DFT results

CuAgHgSiS4 (space group I-4) | HSE12s | volume: 21.0 Å³/atom
4H-SnS2 (space group P63mc) | HSE06+D3 | volume: 23.4 Å³/atom
AlHBrI (space group P-3m1) | LDA | volume: 19.0 Å³/atom
C2H8ClN5O (space group P-1), P = 6 GPa | rVV10 | volume: 7.8 Å³/atom; vs experimental value: C2H8ClN5O (P-1) at ambient pressure: volume 9.67 Å³/atom (120 K, diffraction)
chalcostibite CuSbS2 (space group Pnma) | r2SCAN+D3(BJ) | volume: 20.4 Å³/atom; vs experimental value: volume 20.70 Å³/atom (diffraction)
intermetallic TaCu2 (space group Fd-3m), (110) in-plane biaxial strain of -0.8% | PBEsol | volume: 13.2 Å³/atom
BeCu2GeO4 (space group I-4) | r²SCAN | volume: 10.2 Å³/atom
MgLi2SiTe4 (space group I-42m) | HSE06 | volume: 30.2 Å³/atom
CrCu7 (space group Fm-3m) | MACE-MPA-0 (machine-learned potential) | volume: 12.5 Å³/atom
V10Ru (space group C2/m), +1% biaxial strain in the (001) plane | PBEsol | volume: 13.0 Å³/atom
Hg5ZnSe5Te (space group P3), (0001) in-plane biaxial strain of +3% | r²SCAN | volume: 30.4 Å³/atom
C4Cl4S3 (space group P-1), P = 1.5 GPa | SevenNet-l3i5+D3(BJ) (machine-learned potential) | volume: 17.7 Å³/atom; vs experimental value: C4Cl4S3 (P-1) at ambient pressure: volume 21.18 Å³/atom (180 K, diffraction)
ordered Mg0.25Zn0.75Se (space group Cm), Cm-ordered, unlike-pair fraction 46% | PET-OMAD-S (machine-learned potential) | volume: 23.3 Å³/atom
lanthanum iron gallium carbide (La2FeGaC) (space group P4/mmm) | HSE06 (remark: doubtful) | volume: 22.5 Å³/atom
intermetallic UHg2 (space group P6/mmm), (0001) in-plane biaxial strain of +3.6% | HSE06 | volume: 24.1 Å³/atom; vs experimental value: unstrained UHg2 (P6/mmm): volume 23.00 Å³/atom (diffraction)
CaIrO3-type Al2O3, P = 1.5 GPa | PBEsol | volume: 8.1 Å³/atom; vs experimental value: Al2O3 (R-3c) at ambient pressure: volume 8.47 Å³/atom (diffraction)
calcium yttrium molybdenum oxide (Ca3Y2MoO9) (space group P-3m1) | PET-OMat-S (machine-learned potential) | volume: 14.9 Å³/atom
intermetallic U2Ni2In (space group P4/mbm), (001) in-plane biaxial strain of +1.6% | LDA | volume: 17.8 Å³/atom
TaVSi3C5 (space group Cm) | PBEsol | volume: 11.2 Å³/atom
ZrNbMo2Cr4C4 (space group I4mm) | r2SCAN+SOC | volume: 11.5 Å³/atom
intermetallic W2RuCo5 (space group Amm2), uniaxial [010] strain of -1.5% | PET-OMat-S (machine-learned potential) | volume: 12.0 Å³/atom
Ag4Zn2Sn2SOTe6 (space group Cm) | MACE-MPA-0 (machine-learned potential) | volume: 28.9 Å³/atom
Hf3Zr2C4N (space group R3m) | MACE-MPA-0 (machine-learned potential) | volume: 12.6 Å³/atom
BeAu2GeO4 (space group I-4) | r²SCAN | volume: 12.0 Å³/atom
ordered Nb2Al0.5Ga0.5 (space group Cmmm) | r²SCAN | volume: 17.2 Å³/atom
potassium silver bromide (K2Ag3Br5) (space group C2/m) | r²SCAN | volume: 29.2 Å³/atom
tungsten vanadium tin sulfide (W2VSnS8) (space group Imm2), (010) in-plane biaxial strain of -2.25% | rVV10 | volume: 19.0 Å³/atom
zirconium iridium silicide (ZrIr2Si) (space group Cmcm), (010) in-plane biaxial strain of -0.75% | r²SCAN | volume: 15.4 Å³/atom
ordered Hf0.8Ti0.2SeTe (space group P3m1), uniaxial [1-100] strain of -0.75% | rev-vdW-DF2 | volume: 26.6 Å³/atom
intermetallic ScNiGa (space group P-62m), uniaxial [1-100] strain of +3% | PBEsol | volume: 15.2 Å³/atom
LaOH (space group F-43m) | MACE-MPA-0 (machine-learned potential) | volume: 14.9 Å³/atom
intermetallic Co3CuAl2 (space group P3m1), P = 1.5 GPa | MACE-MPA-0 (machine-learned potential) | volume: 11.9 Å³/atom